| Formula | Space group | Case | Theory | Remark | Result | expt. |
|---|---|---|---|---|---|---|
| NiFe | R3̄m | - | PBEsol | - | a-axis lattice constant 2.477 Å; c 12.24 Å; mass density 8.771 g cm⁻³; mean NN distance 2.477 Å; minimum pair distance r_min around Ni sites 2.477 Å | NiFe (tetrataenite, P4/mmm): density = 8.28 g/cm³ |
| K3CrF7 | P4/mbm | - | PBE+U | - | a-axis lattice constant 8.046 Å; c 5.663 Å | - |
| Cd2Nb | Fddd | - | PBEsol | doubtful | a-axis lattice constant 5.240 Å | - |
| ZrNb₂MoN₄ | P3̄m1 | (112̄0) biaxial strain, ε = +2% | PBEsol | - | a-axis lattice constant 2.961 Å; c 11.82 Å; mass density 8.072 g cm⁻³; mean NN distance 2.214 Å; distance from zirconium to the closest atom in its first coordination shell 2.336 Å; distance from Zr to its farthest first-shell neighbor 2.347 Å | - |
| Ta3NbSe16I2 | F222 | - | PBEsol | - | a-axis lattice constant 12.76 Å; b lattice parameter 13.30 Å; c 13.38 Å; mass density 6.296 g cm⁻³; mean NN distance 2.524 Å | - |
| WMoTe₄ | Pmma | under uniaxial strain of +1% in the [001] direction | rVV10 | - | a-axis lattice constant 14.20 Å; b lattice parameter 3.591 Å; c 6.297 Å; mass density 8.170 g cm⁻³; mean NN distance 2.767 Å; distance from molybdenum to the closest atom in its first coordination shell 2.765 Å | - |
| Al₅InWO₁₂ | P1 | (001) biaxial strain, ε = +0.5% | PBE | - | a-axis lattice constant 5.686 Å; b lattice parameter 5.822 Å; c 6.016 Å; mass density 5.472 g cm⁻³; mean NN distance 1.899 Å; distance from aluminum to the closest atom in its first coordination shell 1.839 Å | - |
| Y₃C₂Br | P3̄m1 | - | LDA | - | a-axis lattice constant 3.617 Å; c 9.788 Å; mass density 5.551 g cm⁻³; mean NN distance 2.520 Å; distance from bromine to the closest atom in its first coordination shell 3.051 Å; distance from Br to its farthest first-shell neighbor 3.051 Å | - |
| La₂TeI₂ | - | isolated sheet | LDA | - | a-axis lattice constant 4.411 Å; mean NN distance 3.157 Å; thickness d from the bottommost to the topmost atom 7.546 Å | - |
| In₄GaSb₅ | R3m | at 6 GPa | PBE | - | a-axis lattice constant 4.452 Å; c 54.65 Å; mass density 6.042 g cm⁻³; mean NN distance 2.710 Å; distance from antimony to the closest atom in its first coordination shell 2.604 Å; distance from Sb to its farthest first-shell neighbor 2.764 Å | - |
| WMoS₄ | P3̄m1 | (0001) biaxial strain, ε = -3% | PBE+D3(BJ) | - | a-axis lattice constant 3.056 Å; c 24.45 Å; mass density 6.851 g cm⁻³; mean NN distance 2.385 Å; distance from sulfur to the closest atom in its first coordination shell 2.380 Å; distance from S to its farthest first-shell neighbor 2.390 Å | - |
| cubic perovskite BaZrO₃ | - | (111) biaxial strain, ε = -1% | PBE | - | a-axis lattice constant 4.206 Å; mass density 6.172 g cm⁻³; mean NN distance 2.274 Å; distance from zirconium to the closest atom in its first coordination shell 2.103 Å; distance from Zr to its farthest first-shell neighbor 2.103 Å; εzz (z normal to the (111) plane) 0.719 % | unstrained BaZrO3 (cubic perovskite, Pm-3m): a = 4.193 Å; unstrained BaZrO3 (perovskite type, Pm-3m): density = 6.232 g/cm³ (X-ray cell volume) |
| LiCrAs₂O₇ | C2 | - | PBE+U | - | a-axis lattice constant 6.753 Å; b lattice parameter 8.398 Å; c 4.794 Å; ∠(a, c) of the conventional cell 103.9 degrees | - |
| MnFeOS | Pm | - | PBE | - | a-axis lattice constant 5.753 Å; b lattice parameter 3.272 Å; c 6.083 Å; mass density 4.618 g cm⁻³; mean NN distance 2.020 Å; ∠(a, c) of the conventional cell 93.95 degrees | - |
| ZnSn3O4 | P4mm | - | rev-vdW-DF2 | - | a-axis lattice constant 3.869 Å; c 9.449 Å; mass density 5.700 g cm⁻³; mean NN distance 2.157 Å | - |
| GdCoGeSi₂ | Cmmm | - | PBE+U | - | a-axis lattice constant 4.070 Å; b lattice parameter 21.24 Å; c 4.011 Å | - |
| wurtzite MgTe | - | - | PBE | - | a-axis lattice constant 4.607 Å; c 7.499 Å; mass density 3.659 g cm⁻³; mean NN distance 2.817 Å | a = 4.54, c = 7.395 Å, density = 3.86 g/cm³ (hexagonal) |
| Ti4ZnPbC2 | P-6m2 | -1% uniaxial strain along [11-20] | PBE | - | a-axis lattice constant 3.146 Å; c 13.87 Å; mass density 6.856 g cm⁻³; mean NN distance 2.334 Å; distance from titanium to the closest atom in its first coordination shell 2.121 Å; distance from Ti to its farthest first-shell neighbor 2.140 Å | - |
| tetragonal zircon BiVO4 | I41/amd | - | PBEsol | - | a-axis lattice constant 7.303 Å; c 6.412 Å; mass density 6.290 g cm⁻³; mean NN distance 1.828 Å; distance from oxygen to the closest atom in its first coordination shell 1.717 Å; distance from O to its farthest first-shell neighbor 1.717 Å | a = 7.303 Å (dreyerite, zircon type, single crystal, X-ray diffraction), density = 6.25 g/cm³ (dreyerite, X-ray) |
| diamond (C) | - | - | r2SCAN | - | a-axis lattice constant 3.560 Å; mass density 3.536 g cm⁻³; mean NN distance 1.542 Å | a = 3.57 Å (diamond, natural diamond), density = 3.52 g/cm³ (diamond, CVD) |
| MnP-type NiSi | Pnma | at 6 GPa | PBEsol | - | a-axis lattice constant 5.061 Å; b lattice parameter 3.337 Å; c 5.423 Å; mass density 6.294 g cm⁻³; mean NN distance 2.249 Å; distance from nickel to the closest atom in its first coordination shell 2.249 Å | NiSi (Pnma): a = 5.182, b = 3.334, c = 5.619 Å (powder X-ray diffraction, on the paper's own axes); NiSi (Pnma) at ambient pressure: density = 5.93 g/cm³ |
| AlNbO₄ | Cmmm | under uniaxial strain of +2% in the [001] direction | LDA | - | a-axis lattice constant 6.324 Å; b lattice parameter 6.383 Å; c 3.020 Å; mass density 5.010 g cm⁻³; mean NN distance 1.923 Å; distance from niobium to the closest atom in its first coordination shell 1.948 Å | - |
| Li₄TaCo₃O₈ | R3̄m | under uniaxial strain of -4.5% in the [0001] direction | PBEsol | - | a-axis lattice constant 5.880 Å; c 14.01 Å; mass density 6.096 g cm⁻³; mean NN distance 2.012 Å; distance from lithium to the closest atom in its first coordination shell 2.038 Å; distance from Li to its farthest first-shell neighbor 2.133 Å | - |
| Tm5Ni6In11 | Cmmm | - | PBE | - | a-axis lattice constant 14.40 Å; b lattice parameter 14.63 Å; c 4.265 Å | - |
| ZrCuPb₂ | P4/nmm | (001) biaxial strain, ε = +2.4% | PBEsol | - | a-axis lattice constant 4.414 Å; c 8.884 Å; mass density 10.92 g cm⁻³; mean NN distance 2.884 Å; distance from zirconium to the closest atom in its first coordination shell 2.978 Å; distance from Zr to its farthest first-shell neighbor 3.292 Å | - |
| NbPt₂S₂Te₄ | P3m1 | (0001) biaxial strain, ε = +1% | PBE+D3(BJ) | - | a-axis lattice constant 3.833 Å; c 16.03 Å; mass density 8.611 g cm⁻³; mean NN distance 2.613 Å; distance from sulfur to the closest atom in its first coordination shell 2.497 Å; distance from S to its farthest first-shell neighbor 2.540 Å | - |
| rhombohedral BiFeO₃ | - | under uniaxial strain of +2% in the [0001] direction | PBEsol | - | a-axis lattice constant 5.527 Å; c 13.90 Å; mass density 8.473 g cm⁻³; mean NN distance 2.010 Å; distance from oxygen to the closest atom in its first coordination shell 1.937 Å; distance from O to its farthest first-shell neighbor 2.448 Å | unstrained BiFeO3 (R3c): density = 8.4 g/cm³; unstrained BiFeO3 (R3c): a = 5.572, c = 13.835 Å (10 K, diffraction) |
| BaSr2Ru3O9 | P4/mmm | - | PBEsol | - | a-axis lattice constant 3.931 Å; c 11.83 Å; mass density 6.903 g cm⁻³; mean NN distance 2.122 Å; distance from strontium to the closest atom in its first coordination shell 2.739 Å; distance from Sr to its farthest first-shell neighbor 2.780 Å | - |
| TiOHCl | Pmm2 | - | PBEsol | - | a-axis lattice constant 2.964 Å; b lattice parameter 2.987 Å; c 5.431 Å; mass density 3.464 g cm⁻³; mean NN distance 1.642 Å; distance from hydrogen to the closest atom in its first coordination shell 0.995 Å | - |
| Pb₂FeBiO₆ | Fm3̄m | at 4 GPa | PBEsol | - | a-axis lattice constant 8.060 Å; mass density 9.834 g cm⁻³; mean NN distance 2.082 Å; average nearest-neighbor distance at the 6-coordinate Fe site 1.846 Å | - |
| Ge₂SiC₃ | P3m1 | - | r2SCAN | - | a-axis lattice constant 3.178 Å; c 8.004 Å; mass density 4.965 g cm⁻³; mean NN distance 1.816 Å | - |
| W3MoC4 | Imm2 | - | PBEsol | - | a-axis lattice constant 2.898 Å; b lattice parameter 11.29 Å; c 5.014 Å; mass density 14.08 g cm⁻³; mean NN distance 2.185 Å; distance from carbon to the closest atom in its first coordination shell 2.181 Å | - |